{"compound": "La2PtN2(001)", "space_group": "I4/mmm, tetragonal", "system": "film thickness 12.6 Å", "method": "HSE12+SOC", "electron affinity [eV]": 2.53}
{"compound": "ordered Al0.5Ga0.5Se", "space_group": "Cm, monoclinic", "method": "SCAN+rVV10", "remark": "doubtful: the cell isn't fully relaxed", "volume [Å^3/atom]": 24.8}
{"compound": "ScTe", "space_group": "P6_3/mmc, hexagonal", "system": "Br_Te (site 2 of 2), 1 in every 16 substituted", "method": "DFT-LDA", "energy of substitution [eV]": 0.45}
{"compound": "Be4CoAl", "space_group": "F-43m", "system": "neutral Co vacancy, 48-atom cell, from the pure elements", "method": "PET-OMat-S (machine-learned potential)", "formation energy E_f [eV]": 3.56}
{"compound": "Ca3Au2Ga7", "space_group": "C2/m, monoclinic", "system": "neutral Ga_Au, 36-atom supercell, referenced to the pure elements", "method": "DFT (PBEsol)", "formation energy E_f [eV]": 0.58}
{"compound": "La6SiP2S3", "space_group": "C2/m, monoclinic", "system": "neutral v_La (next to 2 P, 3 S and 1 Si), 36-atom supercell, referenced to the pure elements", "method": "PET-MAD-S 1.6 (machine-learned potential)", "formation energy E_f [eV]": 4.00}
{"compound": "Pb6S2Se3Te", "space_group": "P-3m1", "system": "neutral Te-on-S antisite, 48-atom cell, from the pure elements", "method": "r2SCAN meta-GGA", "formation energy E_f [eV]": 0.59}
{"compound": "Ba3Zn2NiO6", "space_group": "C2, monoclinic", "method": "r2SCAN meta-GGA", "polycrystalline shear modulus in the Voigt-Reuss-Hill approximation [GPa]": 34.86, "aggregate Young's modulus Y (VRH) [GPa]": 92.88, "largest local magnetic moment (spin contribution) [μ_B]": 1.554, "mixing energy relative to BaZnO2 and BaNiO2 in the P3121 structure [meV per atom]": 7.927, "Voigt-Reuss-Hill Poisson ratio ν_VRH": 0.332, "isotropic aggregate V_P [km s⁻¹]": 4.903}
{"compound": "Pd5Au", "space_group": "Cmmm", "system": "(010) surface, 11.7 Å film", "method": "PET-OMat-S (machine-learned potential)", "surface energy per unit area [J/m2]": 1.52}
{"compound": "SrAlSiH", "system": "thin film exposing the (11-20) face, thickness t ≈ 8 Å", "method": "DFT (PBEsol)", "ionization potential (IP) [eV]": 4.07}
{"compound": "NbO(110)", "space_group": "Pm-3m, cubic", "system": "film thickness 3.9 Å", "method": "r2SCAN meta-GGA", "average nearest-neighbour interatomic distance [Å]": 1.997, "slab thickness between the outermost nuclei [Å]": 2.697, "minimum interatomic distance [Å]": 1.985}
{"compound": "orthorhombic BaVS3(010)", "system": "film thickness 5.7 Å", "method": "CHGNet 0.3.0 (machine-learned potential)", "surface energy per unit area [J/m2]": 0.12}
{"compound": "Hf5ZrC4N2", "space_group": "P3m1, trigonal", "method": "DFT-LDA", "D(E) averaged from about 0.4 eV below to about 0.4 eV above E_F [states/eV per atom]": 0.180}
{"compound": "ordered Ge0.5Si0.5O2(001)", "space_group": "P2_1/c, monoclinic", "system": "film thickness 9.4 Å", "method": "r2SCAN meta-GGA", "average nearest-neighbour interatomic distance [Å]": 1.723, "slab thickness between the outermost nuclei [Å]": 8.767, "minimum interatomic distance [Å]": 1.627}
{"compound": "CsHg2GaSe4(100)", "space_group": "I222, orthorhombic", "system": "film thickness 13.3 Å", "method": "HSE06 hybrid DFT", "calculated bandgap [eV]": 2.70}
{"compound": "FePt4", "space_group": "I4/m, tetragonal", "method": "EAM (force field)", "bulk modulus B [GPa]": 283}
{"compound": "Co2ZnSi", "space_group": "Fm-3m, cubic", "method": "DFT-LDA", "remark": "doubtful: the average over energy may be far from the value at the Fermi level itself, and can even change the other way", "D(E) averaged from about 0.2 eV below to about 0.2 eV above E_F [states/eV per atom]": 0.677}
{"compound": "La2AgCu", "system": "(110) film, about 8 Å thick", "method": "r2SCAN meta-GGA", "D(E) averaged from about 0.2 eV below to about 0.2 eV above E_F [states/eV per atom]": 1.043}
{"compound": "K2Sr2STe2", "space_group": "Immm, orthorhombic", "method": "BEEF-vdW", "enthalpy of formation [eV/atom]": -1.46}
{"compound": "RbCl2(100)", "space_group": "I4/mmm, tetragonal", "system": "film thickness 4.5 Å", "method": "HISS", "ionization potential (IP) [eV]": 7.49}
{"compound": "HfV2Mo3Si3", "space_group": "Amm2", "method": "BEEF-vdW", "volume [Å^3/atom]": 15.0}
{"compound": "Sr8SnPbO12", "space_group": "R-3, rhombohedral", "method": "HSE06 hybrid DFT", "median energy of optical transitions [eV]": 9.943}
{"compound": "LaScP2(11-20)", "space_group": "R-3m, rhombohedral", "system": "film thickness 11.9 Å", "method": "HSE03", "remark": "doubtful: it includes the strain energy of another functional's geometry", "surface energy per unit area [J/m2]": 1.32}
{"compound": "Pt(311)", "system": "film thickness 7.1 Å", "method": "r2SCAN meta-GGA", "average nearest-neighbour interatomic distance [Å]": 2.669, "slab thickness between the outermost nuclei [Å]": 5.534, "minimum interatomic distance [Å]": 2.643}
{"compound": "Ba2Pt(11-20)", "space_group": "R-3m, rhombohedral", "system": "film thickness 9.0 Å", "method": "r2SCAN meta-GGA", "average nearest-neighbour interatomic distance [Å]": 2.997, "slab thickness between the outermost nuclei [Å]": 6.790, "minimum interatomic distance [Å]": 2.967}
{"compound": "Pt2ZnSi2(110)", "space_group": "C2/m, monoclinic", "system": "film thickness 16.5 Å", "method": "HSE06 hybrid DFT", "workfunction [eV]": 4.90}
{"compound": "Hg3Te2S", "space_group": "C2", "method": "DFT (PBEsol)", "enthalpy of formation [eV/atom]": -0.10}
{"compound": "CaZn4Al2(101)", "space_group": "I4/mmm, tetragonal", "system": "film thickness 8.2 Å", "method": "r2SCAN meta-GGA", "workfunction [eV]": 4.45}
{"compound": "CsF2", "space_group": "I4/mmm, tetragonal", "system": "K_Cs, 12.5% K-doped", "method": "HSE06 hybrid DFT", "remark": "doubtful: this method may have relaxed the cell to another structure than the given one", "D(E) averaged from about 0.4 eV below to about 0.4 eV above E_F [states/eV per atom]": 0.464}
{"compound": "SrY2O4", "space_group": "Fd-3m, cubic", "system": "Ca_Y, 1 in every 8 substituted", "measured": "undoped SrY2O4 (Pnma): band gap = 6.1 eV (vacuum-ultraviolet reflectance)", "method": "r2SCANh", "calculated width of the largest electronic gap close to E_F [eV]": 4.638, "calculated energy gap between occupied and unoccupied states [eV]": 0.000, "total magnetic moment per cell [μ_B]": 1, "largest local magnetic moment (spin contribution) [μ_B]": 0.149}
{"compound": "Ta12RhAuSb2", "space_group": "Pmm2, orthorhombic", "method": "LAK", "remark": "doubtful: it includes the strain energy of another functional's geometry", "mixing energy relative to Ta6RhSb and Ta6AuSb in the P-4m2 structure [meV per atom]": -4.184}
{"compound": "WPtNi(110)", "space_group": "I4mm, tetragonal", "system": "film thickness 3.8 Å", "method": "r2SCAN meta-GGA", "average nearest-neighbour interatomic distance [Å]": 2.473, "slab thickness between the outermost nuclei [Å]": 2.006, "minimum interatomic distance [Å]": 2.425}